Compound & Space group & Functional & Remark & Highest Γ-point phonon frequency [cm^-1] & measured \\
\hline
cubic Ra3BaI8 & Pm-3m & r²SCAN+rVV10 & without LO-TO splitting & 89 & - \\
triclinic Ni2P3S & P-1 & r²SCAN & without LO-TO splitting & 487 & - \\
hexagonal Tb3AuSnS7 & P63 & r²SCAN & without LO-TO splitting & 391 & - \\
tetragonal Ra2PbF6 & I4/mmm & r²SCAN+rVV10 & without LO-TO splitting & 328 & - \\
monoclinic TlLu(SO4)2 & C2/m & r²SCAN+rVV10 & without LO-TO splitting & 1272 & - \\
monoclinic NaBiSe2 & C2/c & r²SCAN & without LO-TO splitting & 170 & - \\
monoclinic Ra2LaI2Br5 & P21/m & r²SCAN+rVV10 & without LO-TO splitting & 166 & - \\
NaDyTi2O6 & P21/m & r²SCAN & without LO-TO splitting & 812 & - \\
LiZr2N3 & Immm & r²SCAN & without LO-TO splitting & 634 & - \\
βII-lithium zinc silicate & - & r²SCAN & without LO-TO splitting & 926 & - \\
Li2CdSiS4 & Pmn21 & r²SCAN & without LO-TO splitting & 541 & - \\
triclinic Cd4Te6O13Cl6 & P-1 & r²SCAN+D4 & without LO-TO splitting & 784 & - \\
tetragonal KNa2CuO2 & I4mm & r²SCAN & without LO-TO splitting & 628 & - \\
orthorhombic K7Na3Cl10 & Cmmm & r²SCAN & without LO-TO splitting & 205 & - \\
Li3AlW2O9 & P3c1 & r²SCAN & without LO-TO splitting & 935 & - \\
LiC2O2 & C2/m & r²SCAN & without LO-TO splitting & 1850 & - \\
orthorhombic PbLu2S4 & Pnma & r²SCAN & without LO-TO splitting & 342 & - \\
rhombohedral sodium azide & - & r²SCAN+rVV10 & without LO-TO splitting & 2200 & - \\
TaO2F & Cc & r²SCAN & without LO-TO splitting & 1041 & - \\
rhombohedral NaLi5Sb2 & R3m & r²SCAN & without LO-TO splitting & 390 & - \\
lanarkite-type dilead molybdate & - & r²SCAN+rVV10 & without LO-TO splitting & 912 & - \\
MgGaCl3 & R3c & r²SCAN+rVV10 & without LO-TO splitting & 295 & - \\
tetragonal lithium beryllium silicate (Li2BeSiO4) & I-4 & r²SCAN & without LO-TO splitting & 904 & - \\
BiNbO4 & P2/c & HSE & without LO-TO splitting & 761 & BiNbO4 (Pnna): highest zone-centre phonon = 894 cm⁻¹ (powder, Raman scattering at room temperature) \\